Crystal & Space group & System & Functional & Remark & Result & experiment \\
\hline
HfMo$_{2}$N$_{3}$ & C2/m, #12 & C2/m order with 50% unlike pairs & GGA-PBE & doubtful: it includes the strain energy of another functional's geometry & ΔE relative to the C2/m ordered structure (33% unlike pairs) -38.41 meV/atom & - \\
cubic BaTiO3 & Pm-3m & +2.4% biaxial strain in the (001) plane & GW (G0W0@PBE) & - & theoretical direct band gap 2.976 eV & unstrained BaTiO3 (Pm-3m): band gap = 3.41 eV (thermal gap from high-temperature equilibrium conductivity (above 600 C), conductivity minimum vs PO2) \\
Rb$_{4}$FeSbCl$_{12}$ & P4/mmm, #123 & -3% biaxial strain in the (001) plane & GGA-PBE & - & cell parameter a 7.044 Å; lattice parameter c 10.97 Å; volumetric mass density 2.882 g/cc; mean nearest-neighbour (NN) spacing 2.631 Å; d$_{min}$(Cl–first shell) 2.390 Å; longest Cl–X distance (X = first-shell neighbor) 2.448 Å & - \\
InGaO$_{3}$ & Cm, #8 & - & GGA-PBE & - & cell parameter a 12.53 Å; lattice parameter b 3.226 Å; lattice parameter c 6.445 Å; volumetric mass density 6.161 g/cc; mean nearest-neighbour (NN) spacing 1.977 Å; angle between the a and c axes of the conventional cell 105.8 deg & - \\
Ag$_{2}$Cu$_{3}$AuSn$_{2}$ & Pm, #6 & - & MACE-MPA-0 (machine-learned potential) & without LO-TO splitting & highest optical phonon frequency at Γ 160 1/cm & - \\
Pb$_{2}$ZrHfO$_{6}$ & P4mm, #99 & - & PW91 & - & electron effective mass m* 0.32 m_e & - \\
Pb$_{4}$FeRuTa$_{2}$O$_{12}$ & I4/mmm, #139 & - & optB86b-vdW & - & electronic density of states near the Fermi level (within about 0.4 eV) 0.190 states/eV per atom; spin polarization P close to the Fermi level -64.50 %; highest spin magnetic moment among all atomic sites 3.715 Bohr magnetons & - \\
MgCd$_{2}$HgSe$_{4}$ & Cm, #8 & - & GGA-PBEsol & - & cell parameter a 14.23 Å; lattice parameter b 4.304 Å; lattice parameter c 7.396 Å; volumetric mass density 5.701 g/cc; mean nearest-neighbour (NN) spacing 2.606 Å; angle between the a and c axes of the conventional cell 100.2 deg & - \\
carbon (C) & - & isolated sheet, -0.5% uniaxial strain in its plane, at right angles to a shortest lattice vector & HSE & - & theoretical band gap 0.0 eV & - \\
Hg3SSeTe & P3m1, No. 156 & - & MACE-MPA-0 (machine-learned potential) & - & bulk modulus B$_{0}$ 39 GPa & - \\
SrTiNi$_{2}$Zn & Amm2, #38 & +1% biaxial strain in the (001) plane & r²SCAN & - & atomic volume 19 Å3/atom & - \\
K$_{2}$AgVSe$_{4}$ & Fddd, #70 & -3% biaxial strain in the (001) plane & SevenNet-0 (machine-learned potential) & - & atomic volume 30 Å3/atom & unstrained K2AgVSe4 (Fddd): volume = 28.67 Å³/atom (diffraction) \\